DFT results

| Crystal | Symmetry | System | lab value | Functional | Remark | Result |
|---|---|---|---|---|---|---|
| Li2ZnGeS4 | Aem2, orthorhombic | - | Li2ZnGeS4 (α, orthorhombic): band gap 4.07 eV | TPSSh | - | calculated energy gap 3.64 eV |
| Li2CdTe2 | P21/m, monoclinic | - | - | r2SCAN | - | mean first-shell distance at the Li site 2.952 angstrom |
| perovskite KTaO3 | - | (110) plane strained biaxially by -2% | unstrained KTaO3 (Pm-3m): volume 12.69 Å³/atom (298 K, diffraction) | PBEsol | - | atomic volume 12.4 Å³/atom |
| BaAu3Cu2 | P6/mmm | - | - | PBEsol | without LO-TO splitting | maximum zone-center phonon frequency (no LO-TO splitting) 220 1/cm |
| C6H11NO5 | P1 | - | - | DD-PBE0 | - | calculated energy gap 8.98 eV |
| NpB2 | P6/mmm, hexagonal | - | a = 3.165, c = 3.975 Å (hexagonal), density 12.47 g/cm³ (hexagonal, theoretical density) | PBEsol | - | cell parameter a 3.020 angstrom; c lattice constant 3.957 angstrom; ρ 13.74 g/cm3; average nearest-neighbor distance 2.041 angstrom |
| Ti4FeRh | P4/mmm | -1% uniaxial strain along [110] | - | MS-PBEl | - | calculated energy gap 0.00 eV |
| CaLaPTe | R3m, rhombohedral | - | - | HSE06 | - | calculated energy gap 1.37 eV |
| C4H7I2NS2 | Cc | at 2.5 GPa | - | LDA | - | calculated energy gap 2.19 eV |
| BeZn3Te4 | I-42m, tetragonal | - | - | r2SCAN | - | calculated energy gap 2.31 eV |
| Mo4SiGe | Pmc21, orthorhombic | - | - | r2SCAN | without LO-TO splitting | maximum zone-center phonon frequency (no LO-TO splitting) 353 1/cm |
| CsGeTaS5 | P-1, triclinic | (001) plane strained biaxially by +2.4% | - | PBEsol | doubtful | CBM effective mass 0.54 m_e |
| YRu | Pm-3m, cubic | -2.25% strain along the [111] axis, no transverse cell relaxation | - | M11-L | - | density of states within about 0.2 eV of the Fermi energy 0.566 states/eV per atom; Fermi-surface average of v_F 7.937 10⁵ m/s |
| TiRuBr6 | P-31m, trigonal | - | - | rev-vdW-DF2 | - | atomic volume 27.1 Å³/atom |
| enargite-type Cu3PSe4 | - | +1% strain applied along the [100] axis | unstrained Cu3PSe4 (Pmn21): band gap 1.35 eV (optical band gap) | evGW0@r2SCAN | doubtful: the result may owe much to the strain of another method's geometry | calculated energy gap 0.68 eV |
| Hg4SSeTe2 | I-4, tetragonal | (100) plane strained biaxially by +1.6% | - | Stillinger-Weber (force field) | - | energy relative to the unstrained structure 2.738 meV/atom; average in-plane normal stress (+ tensile, − compressive) 0.891 GPa |
| Ta3FeCo7Sn | R3m, rhombohedral | pressure: 12 GPa | - | PBEsol | - | magnetization M 0.30 μ_B/atom |
| KGaC2O6 | R-3 | - | - | PBEsol | - | strong-absorption onset (α = 10 μm⁻¹) 4.871 eV; R at 589 nm 7.686 %; RI at 589 nm 1.767; 589 nm extinction coefficient 0.000; RI at 193 nm 2.156; 193 nm extinction coefficient 0.552 |
| LiVRhTl | F-43m | - | - | PET-OMat-S+D3(BJ) (machine-learned potential) | - | atomic volume 14.7 Å³/atom |
| BiInSe2Te | R-3m, rhombohedral | - | - | PET-OMat-S+D3(BJ) (machine-learned potential) | - | softest optical mode frequency at q = 0 (negative if unstable) 21.48 1/cm |
| La2Ru2GaSi | P4mm, tetragonal | - | - | PET-OMat-S (machine-learned potential) | without LO-TO splitting | maximum zone-center phonon frequency (no LO-TO splitting) 330 1/cm |
| Cs3H2F | Immm, orthorhombic | - | - | HSE06 | - | ρ 3.779 g/cm3; average nearest-neighbor distance 3.096 angstrom; cell parameter a 4.419 angstrom; b-axis length 6.267 angstrom; c lattice constant 13.32 angstrom; min. NN distance for Cs 3.057 angstrom |
| Sr3VN3 | Cmcm, orthorhombic | - | - | HSE06 | - | calculated energy gap 1.84 eV |
| TaSiGe | P3112 | - | - | PBEsol | - | density of states within about 0.2 eV of the Fermi energy 0.357 states/eV per atom |